Simulation summary

Formula & Symmetry & System & experiment & Method & Volume [Å³ per atom] \\
\hline
Bi2ScFeO6 & R3 & 2 + 2 superlattice & - & AM05 & 13.1 \\
WCo2Al & P4/mmm, #123 & - & - & PBE & 12.7 \\
HfSSe & P3m1, #156 & - & - & LDA & 21.9 \\
zinc-blende aluminum nitride & - & - & AlN (P63mc): volume = 10.43 Å³/atom (diffraction) & PBE & 10.7 \\
Ga2PSb & P-4m2 & - & - & PET-OMat-S+D3(BJ) (machine-learned potential) & 24.3 \\
TaNbSb4 & P2/c, #13 & 2 + 2 superlattice & - & PET-OMAD-S (machine-learned potential) & 22.2 \\
HfZrS4 & P-3m1, #164 & 2 + 2 superlattice & - & PBE+D3(BJ) & 21.6 \\
4H-zinc sulfide & - & - & volume = 19.81 Å³/atom (4-layer polytype, diffraction) & PBEsol & 19.2 \\
Cd2MgZnS2Se2 & P3m1, #156 & 1 + 1 superlattice & - & MACE-MPA-0 (machine-learned potential) & 25.9 \\
Mo2TeSSe2 & R3m, #160 & 1 + 1 superlattice & - & PET-OMAD-S+D3(BJ) (machine-learned potential) & 18.9 \\
HCaOCl & P63mc & - & - & SevenNet-0 (machine-learned potential) & 16.5 \\
AgCu2Sn & Pmm2, #25 & - & - & PBEsol & 15.4 \\